{"formula": "tetragonal intermetallic Sc4CuAgAl2", "sg": "P4/mmm", "case": "+1% equibiaxial strain in (001)", "xc": "DFT-LDA", "electronic DOS in a window of about ±0.2 eV centered on the Fermi energy [states/eV per atom]": 0.873, "ΔE vs. the undeformed cell [meV/atom]": 0.966, "avg. in-plane stress (+ = tension) [GPa]": 0.824}
{"formula": "hexagonal iron silicide Fe7Si4", "sg": "P-6m2", "xc": "DFT (PBE)", "electronic DOS in a window of about ±0.4 eV centered on the Fermi energy [states/eV per atom]": 0.869, "spin polarization ratio near the Fermi energy [%]": -27.28, "largest local magnetic moment (spin contribution) [μB]": 2.205}
{"formula": "orthorhombic scandium niobate (ScNbO4)", "sg": "Cmmm", "xc": "DFT (PBE)", "a-axis lattice constant [Å]": 6.693, "lattice parameter b [Å]": 6.906, "lattice parameter c [Å]": 3.129, "crystallographic density D_x [g/cm³]": 4.635, "mean nearest-neighbour distance [Å]": 2.004, "minimum first-shell coordination distance d_min of Nb [Å]": 1.962}
{"formula": "rhombohedral scandium bismuth iron oxide ScBi2FeO6", "sg": "R3", "xc": "SCAN", "remark": "not the ground state", "largest local magnetic moment (spin contribution) [μB]": 4.100}
{"formula": "Ba2TiMnO6", "sg": "P4/mmm", "xc": "HSE06 hybrid DFT", "remark": "not the ground state", "largest local magnetic moment (spin contribution) [μB]": 2.679}
{"formula": "monoclinic ordered Ge0.5Si0.5O2", "sg": "Cm", "case": "-1% equibiaxial strain in (100)", "xc": "DFT (PBEsol)", "remark": "doubtful", "directionally averaged hole effective mass (harmonic mean) [m0]": 4.121}
{"formula": "rhombohedral intermetallic YFe3", "sg": "R-3m", "case": "uniaxial strain ε = +1.5% along [0001]", "xc": "DFT (PBEsol)", "volume [Å^3/atom]": 14.3}
{"formula": "tetragonal lutetium bismuth aluminum oxide LuBiAl2O6", "sg": "P4/mmm", "case": "2.5 GPa", "xc": "DFT (PBE)", "a-axis lattice constant [Å]": 5.267, "lattice parameter c [Å]": 3.713, "crystallographic density D_x [g/cm³]": 8.607, "mean nearest-neighbour distance [Å]": 2.010, "minimum first-shell coordination distance d_min of O [Å]": 1.857, "longest center-to-vertex distance in the O coordination polyhedron [Å]": 1.863}
{"formula": "Ge2N2O", "sg": "Cc", "case": "+1% uniaxial strain along [010]", "xc": "optB86b-vdW", "conduction-band effective mass [m0]": 0.31}
{"formula": "trigonal NbMoSe3S", "sg": "P3m1", "case": "-3% equibiaxial strain in (0001)", "xc": "DFT (PBEsol)", "N(E_F) [states/eV per atom]": 0.508}
{"formula": "Hf3Zr4C2N5", "sg": "I4mm", "case": "+1.6% biaxial strain in the (001) plane", "xc": "PET-MAD-S 1.6 (machine-learned potential)", "volume [Å^3/atom]": 12.5}
{"formula": "monoclinic beryllium cadmium zinc telluride BeCd4Zn3Te8", "sg": "Pm", "xc": "MACE-MPA-0+D3(BJ) (machine-learned potential)", "ΔH_f [eV/atom]": -0.33}
{"formula": "GeSi3O8", "sg": "C2", "case": "-0.75% biaxial strain in the (001) plane", "xc": "rigid-ion Morse (force field)", "volume [Å^3/atom]": 14.2}
{"formula": "monoclinic scandium yttrium aluminum nitride ScYAl4N6", "sg": "Cm", "xc": "PBE0", "calculated E_g^dir [eV]": 4.769}
{"formula": "h-BN", "sg": "P63/mmc", "xc": "DFT-LDA", "volume [Å^3/atom]": 8.8, "observed": "volume = 9.04 Å³/atom (diffraction)"}
{"formula": "orthorhombic strontium tin niobium oxide Sr2SnNbO6", "sg": "Pmm2", "xc": "SevenNet-0 (machine-learned potential)", "remark": "doubtful", "volume [Å^3/atom]": 14.0}
{"formula": "rhombohedral GeBiGaTe4", "sg": "R3m", "xc": "rev-vdW-DF2", "electronic DOS in a window of about ±0.2 eV centered on the Fermi energy [states/eV per atom]": 0.285}
{"formula": "HfZrS2Se2", "sg": "P-3m1", "case": "+3% uniaxial strain along [1-100]", "xc": "DFT-LDA", "remark": "doubtful: the gap is so narrow that the bands may be crossed or inverted", "calculated E_g^dir [eV]": 0.486}
{"formula": "AuScO2", "sg": "P63/mmc", "xc": "DFT (PBEsol)", "ΔH_f [eV/atom]": -2.28}
{"formula": "orthorhombic ordered Mo0.5W0.5O3", "sg": "Amm2", "xc": "DFT (PBEsol)", "a-axis lattice constant [Å]": 7.393, "lattice parameter b [Å]": 5.486, "lattice parameter c [Å]": 5.517, "crystallographic density D_x [g/cm³]": 5.578, "mean nearest-neighbour distance [Å]": 1.789, "minimum first-shell coordination distance d_min of Mo [Å]": 1.736}
{"formula": "orthorhombic intermetallic SrCoIn4", "sg": "Pmma", "xc": "DFT (PBE)", "largest local magnetic moment (spin contribution) [μB]": 0.000}
{"formula": "cubic KSe4Cl", "sg": "F-43m", "case": "4.5 GPa", "xc": "r2SCAN meta-GGA", "volume [Å^3/atom]": 34.5}
{"formula": "MgCuPCl", "sg": "Pmm2", "xc": "SevenNet-0 (machine-learned potential)", "volume [Å^3/atom]": 21.1}
{"formula": "trigonal magnesium manganese oxide Mg4MnO5", "sg": "P3m1", "xc": "r2SCAN meta-GGA", "net magnetic moment μ [μB/atom]": 0.50}
{"formula": "cubic scandium lanthanum boride Sc3LaB", "sg": "Pm-3m", "case": "cell parameters taken from Sc3LaN", "xc": "MACE-MPA-0 (machine-learned potential)", "frequency of the lowest Γ-point optical mode (negative values denote imaginary frequencies) [cm-1]": 65.38}
{"formula": "rhombohedral calcium ruthenium hafnium oxide CaRu2HfO6", "sg": "R32", "case": "cell parameters taken from CaAl2HfO6", "xc": "DFT (PBE)", "net magnetic moment μ [μB/atom]": 0.17}
{"formula": "rhombohedral europium copper silicide EuCu3Si7", "sg": "R-3c", "xc": "PBE+U", "largest local magnetic moment (spin contribution) [μB]": 6.680}
{"formula": "B2 ScAl", "sg": "Pm-3m", "xc": "MACE-MPA-0 (machine-learned potential)", "bulk modulus B_0 [GPa]": 85}
{"formula": "Li2ThN2", "sg": "P-3", "xc": "DFT (PBEsol)", "calculated E_g^dir [eV]": 2.247}
{"formula": "monoclinic sodium antimonide NaSb", "sg": "P21/c", "xc": "r2SCAN+D4", "calculated E_g^dir [eV]": 0.841, "observed": "band gap = 0.82 eV"}
{"formula": "orthorhombic ordered Hf0.5Zr0.5O2", "sg": "Cmmm", "xc": "LAK", "remark": "doubtful: it includes the strain energy of another functional's geometry", "ΔE relative to R-3m [meV/atom]": -58.80}
{"formula": "Co2AgPd", "sg": "P2/m", "case": "spins ferromagnetic", "xc": "DFT (PBEsol)", "volume [Å^3/atom]": 13.2}